r²SCAN with independent particles and r²SCAN's gap, at long wavelengths run on cubic Ca3AsH3 (Pm-3m, #221) finished: long-wavelength birefringence in the independent-particle approximation = 0.000, independent-particle refractive index in the long-wavelength limit = 2.08
r²SCAN+rVV10 run on orthorhombic Ir2LaB2 (Fddd, #70) finished: ΔH_f = -0.83 eV/atom
phonons alone in r²SCAN, at 300 K run on cubic Pt2MgLi (Fm-3m, #225) finished: electronic mean free path ℓ at room temperature calculated with r²SCAN = 35.2 nm
DFT-HSE06 run on trigonal La2CaGeCl4 (P-3m1, #164) finished: calculated direct band gap = 0.85 eV
r²SCAN+rVV10 run on Bi3O2SI3 (P4mm) finished: DOS effective mass of electrons m_de = 0.49 m₀, electron effective mass in the lightest direction = 0.21 m₀, effective electron mass m_n* in the direction of largest mass = 8.22 m₀, interband spacing to the next-higher band at the electron band edge = 0.85 eV, valence-band DOS effective mass = 2.81 m₀, hole effective mass in the lightest direction = 0.35 m₀
isotropic Eliashberg theory in PBEsol run on trigonal Ti3O (P-31m, #162) finished: isotropic Eliashberg T_c = 1.3 K
r²SCAN, averaged at 300 K run on paraelectric Ta2Bi2PbO9 finished: average effective mass of holes = 0.88 m₀
PBEsol's bands and phonons, by Fröhlich's formula run on monoclinic Ga2CaSiO6 (C2, #5) finished: dimensionless Fröhlich electron–phonon coupling for the carrier type with the stronger coupling = 5.9
r²SCAN+rVV10 run on monoclinic TaAgOCl4 (C2, #5) finished: ΔH_f = -1.65 eV/atom
r²SCAN+rVV10 run on trigonal Ba2H2BrF (P3m1, #156) finished: ΔH_f = -2.07 eV/atom
phonons alone in r²SCAN, at 300 K run on LiCu2Sn (P63/mmc) finished: electronic mean free path ℓ at room temperature calculated with r²SCAN = 19.1 nm
DFT-HSE06 run on K2ZnOS (Ima2) finished: calculated direct band gap = 3.60 eV
DFT-r2SCAN run on orthorhombic CdMg2Sr (Cmcm, #63) finished: solar absorptivity of a planar surface = 30 %, −Re(ε)/Im(ε) at a wavelength of 300 nm = 1.26, R(300 nm) = 59 %, visible light transmission (VLT) at 10 nm film thickness = 23 %
the Bethe-Salpeter equation (on r²SCAN's bands) run on monoclinic AgBa2F7 (C2/m, #12) finished: lowest singlet exciton binding energy from the Bethe–Salpeter equation = 2.402 eV, energy of the first bright exciton relative to the lowest singlet exciton = 1256 meV, offset above S_1 of the lowest singlet exciton that is not optically dark = 1256 meV, total oscillator strength of the lowest bright exciton = 0.36 per nm³, f_osc (first bright exciton, optimal polarization) = 1.1 per nm³, singlet–triplet energy gap ΔE_ST = 433.1 meV
DFT-r2SCAN run on BaZn2Bi2 (I4/mmm) finished: average volume per atom = 29.5 A^3/atom
the Bethe-Salpeter equation (on r²SCAN's bands) run on B1 BaO finished: lowest singlet exciton binding energy from the Bethe–Salpeter equation = 0.347 eV, energy of the first bright exciton relative to the lowest singlet exciton = 227 meV, offset above S_1 of the lowest singlet exciton that is not optically dark = 227 meV, singlet–triplet energy gap ΔE_ST = 18.2 meV; vs experimental value: exciton binding energy 56 meV
GW (G₀W₀@r²SCAN) run on tetragonal LaSr3SbTe3 (P4/mmm, #123), start: r²SCAN finished: calculated VBM–CBM gap = 0.61 eV
the Bethe-Salpeter equation (on r²SCAN's bands) run on KNa2H3 (C2/m) finished: lowest singlet exciton binding energy from the Bethe–Salpeter equation = 0.975 eV, energy of the first bright exciton relative to the lowest singlet exciton = 193 meV, total oscillator strength of the lowest bright exciton = 4.88 per nm³, f_osc (first bright exciton, optimal polarization) = 14.6 per nm³, singlet–triplet energy gap ΔE_ST = 431.8 meV
DFT-r2SCAN run on trigonal ZrRb2F6 (P-3m1, #164) finished: ΔH_f = -3.68 eV/atom
DFT-r2SCAN run on hexagonal Tl3SbO4 (P63, #173) finished: average volume per atom = 24.4 A^3/atom
r²SCAN+rVV10 run on CrVO4-type TlPO4 finished: ΔH_f = -1.81 eV/atom
r²SCAN, of the electrons alone, at long wavelengths run on monoclinic Mo2Nb2O11 (C2, #5) finished: optical birefringence = 0.229, n = 2.237
DFT-r2SCAN run on tetragonal Zn12Cd (I4/mmm, #139) finished: net magnetization = 0.00 μB per atom
DFT-r2SCAN run on TaIr2B2 (Cc) finished: root-mean-square Fermi speed ⟨v_F²⟩^(1/2) = 2.72 10⁵ m/s
DFT-HSE06 run on orthorhombic ordered Ba0.5Ca0.5SnO3 (Pmc21, #26) finished: average volume per atom = 13.3 A^3/atom
r²SCAN+rVV10 run on hexagonal Ba2LiSbTe (P-6m2, #187) finished: crystal density = 4.83 g/cm³, formation energy with respect to competing phases = 36 meV atom⁻¹, atomization energy per atom = 3.77 eV/atom
a learned potential, at 300 K with vibrations, on a structure that the potential relaxed and DFT didn't run on cubic Ga3Er (Pm-3m, #221) finished: MLIP atomic volume at room temperature with phonon contributions = 18.94 A^3/atom; vs experimental value: volume 18.67 Å³/atom (diffraction)
DFT-HSE06 run on tetragonal TiThBr4Cl4 (I-4, #82) finished: calculated direct band gap = 3.22 eV
DFT-r2SCAN run on SrPbS2 (I41/amd) finished: larger of the average electron and hole effective masses = 0.37 m₀
DFT-r2SCAN run on monoclinic TlSbS2 (C2/c, #15) finished: effective hole mass m_h* along the direction of largest mass = 1.22 m₀, valence-band DOS effective mass = 1.02 m₀, energy separation to the next band at the valence band maximum = 0.19 eV, minimum VB1–VB2 splitting over states near the VBM = 0.00 eV
rev-vdW-DF2 run on rhombohedral TaTeS (R3m, #160) finished: average volume per atom = 22.8 A^3/atom
DFT-r2SCAN run on cubic Nb3ScH8 (Pm-3m, #221) finished: ΔH_f = -0.37 eV/atom